orthorhombic platinum silicide in Pnma by DFT-PBE -> volume 15.4 Å³/atom; vs lab value: volume = 14.79 Å³/atom (diffraction)
hexagonal MoWP₂Br₂ in P6̄m2, in the WMoP₂I₂ lattice by PBE+D3(BJ) -> net moment 0.09 μB/atom